Simulation summary

Co3RuGeSi3 (R3) by SevenNet-l3i5 (machine-learned potential) => incompressibility 179 GPa
beta-H2CdO2 by rev-vdW-DF2 => incompressibility 48 GPa [measured: bulk modulus = 37.6 GPa (powder, 300 K, X-ray diffraction in a diamond anvil cell)]
InGa3Sb3As (P3m1) by PBEsol => incompressibility 51 GPa
PbSi5C4Ge2 (Pmm2) by PET-OMat-S (machine-learned potential) => incompressibility 123 GPa